DFT results

Sr₂SeI₂ (P3̄m1), cell parameters taken from Sr₂TeI₂ / DD-r2SCANH / calculated minimum direct band gap: 5.167 eV
CdIn4Sb4Se (R3m) / PET-MAD-S 1.6 (machine-learned potential) / bulk modulus B: 43 GPa
Ag₂CoSnS₄ (I4̄) / optB88-vdW (remark: doubtful: it includes the strain energy of another functional's geometry) / E_form: -0.34 eV/atom
C₂₀H₂₀F₆O₄PS₁₂ (P1̄), at 1.5 GPa / LDA / calculated electronic band gap: 0.00 eV
Ac₂HfN₂Te₂ (I4/mmm) / PBEsol / hole effective mass mh* harmonically averaged over directions: 0.278 m_0 / GH: 53.80 GPa / Young's modulus (Voigt–Reuss–Hill average): 131.4 GPa / elastic modulus C11: 205.2 GPa / elastic modulus C12: 96.70 GPa
MnGeSe₄ (P2/m), spin-restricted / LDA / density of electronic states g(E) within roughly 0.4 eV on either side of the Fermi level: 0.932 states/eV per atom
K₄Cd₄As₂BiSb (I4mm), -2.4% isotropic strain within the (110) plane / HSEsol / calculated minimum direct band gap: 0.473 eV
ZrRh (Cmmm) / r²SCAN / density of electronic states g(E) within roughly 0.2 eV on either side of the Fermi level: 0.848 states/eV per atom / average electron speed at the Fermi level: 4.626 10⁵ m/s
Ga2B2N3As (R3m) / TASK (remark: doubtful: so small a gap may close between the k-points) / calculated electronic band gap: 0.05 eV
Ga₂AlB₂As₅ (Cm), ordered Cm structure with 50% unlike-atom pairs / MS1 (remark: doubtful: it includes the strain energy of another functional's geometry) / energy relative to the Cm ordering with 42% unlike pairs: -0.087 meV/atom
Hf₂Rh₂Zn (Immm) / PBEsol / 193 nm refractive index: 1.415 / extinction coefficient k at 193 nm: 2.275
Ti2Co4GaAl (P4/mmm), P4/mmm order with 67% unlike pairs / PET-OMat-S (machine-learned potential) / energy relative to the P4/mmm ordering with 100% unlike pairs: 84.21 meV/atom
HfZrSi2C4 (P3m1), +4.5% biaxial strain in the (0001) plane / MS2 / calculated electronic band gap: 1.26 eV
BeCd₄Se₃Te₂ (Imm2) / HSE06 / calculated minimum direct band gap: 1.397 eV
KSiO2H (Cmcm), on the lattice of KCO2H / HSE06 / calculated electronic band gap: 3.55 eV
C₅H₈NO₃PS (P2₁/c), at 4.5 GPa / MACE-MPA-0+D3(BJ) (machine-learned potential) (remark: doubtful: it relaxed to a cell whose proportions differ from the given one's by over 8%) / atomic volume: 8.9 Å3/atom [expt.: C5H8NO3PS (P21/c) at ambient pressure: volume = 10.47 Å³/atom (180 K, diffraction)]
TiPdNiAl (P6̄m2), -2% isotropic strain within the (101̄0) plane / PET-OMat-S (machine-learned potential) / atomic volume: 14.4 Å3/atom
AuBiO₂ (P2₁/m) / WC (remark: doubtful: it includes the strain energy of another functional's geometry) / E_form: -0.76 eV/atom
Pb₃SnS₄ (Cmmm), at 1.5 GPa / PBE0 (remark: doubtful: the run may have ended in a false, metastable or unconverged electronic or spin state) / calculated electronic band gap: 0.51 eV
NiAuCu₃In (P6̄m2) / TM / E_form: 0.03 eV/atom
HfZr₄Zn₅ (P4/mmm) / r²SCAN / cell parameter a: 3.313 angstrom / cell parameter along the c axis: 16.58 angstrom / density: 7.938 g/cm³ / mean nearest-neighbour distance: 2.863 angstrom / shortest Zn–neighbor distance in the first coordination shell: 2.836 angstrom / d_max from Zn to its first coordination shell: 3.362 angstrom
NbMoS₄ (R3m), at 1.5 GPa / GFN1-xTB (tight binding) (remark: doubtful: the average over energy may be far from the value at the Fermi level itself, and can even change the other way) / density of electronic states g(E) within roughly 0.2 eV on either side of the Fermi level: 0.736 states/eV per atom
Ge₃Si (P2₁/m), -1% isotropic strain within the (001) plane / GFN1-xTB (tight binding) / lowest q = 0 optical phonon frequency ν_opt (minus sign if imaginary): 46.04 1/cm
MgTiN₂ (Pnma) / HSE06 / calculated minimum direct band gap: 1.652 eV
La₄AgS₇ (C2/m), -1.2% isotropic strain within the (010) plane / PET-OMat-S (machine-learned potential) / atomic volume: 25.0 Å3/atom
Cu₄Ag₃In₃Sn₂ (R3m), cell parameters taken from Au₄Ag₃In₃Sn₂ / r²SCAN / density of electronic states g(E) within roughly 0.4 eV on either side of the Fermi level: 0.358 states/eV per atom
BaNiC2O6 (R-3m) / PBEsol (remark: not the ground state; doubtful) / effective mass of electrons: 1.55 m_0
TaHg₃ (P6̄m2), cell parameters taken from TaAu₃ / HSE06 / θD from the mean sound velocity: 243.3 K
CuCo5 (Cmmm), +2.25% biaxial strain in the (100) plane, other dimensions held / PBEsol / density of electronic states g(E) within roughly 0.2 eV on either side of the Fermi level: 1.092 states/eV per atom / spin polarization around the Fermi energy: -68.87 % / largest atomic spin magnetic moment: 1.737 μ_B / strain energy per atom: 15.59 meV/atom / average in-plane stress (σxx + σyy)/2 (tensile > 0): 9.796 GPa
Mn₂Fe₂Ni₃ (Imm2) / MEAM (force field) / GH: 60.06 GPa / Young's modulus (Voigt–Reuss–Hill average): 160.7 GPa / ν (Hill average): 0.338 / polycrystalline P-wave velocity: 5.498 km s⁻¹ / vt (polycrystal): 2.722 km s⁻¹ / θD from the mean sound velocity: 401.4 K
Sr2Pd4As3Pb (P-4m2), -1.5% biaxial strain in the (110) plane / PBEsol (remark: doubtful) / strain energy per atom: 3.378 meV/atom
Hf₃Co₄Ge₄ (Immm) / r²SCAN / bulk modulus B: 184 GPa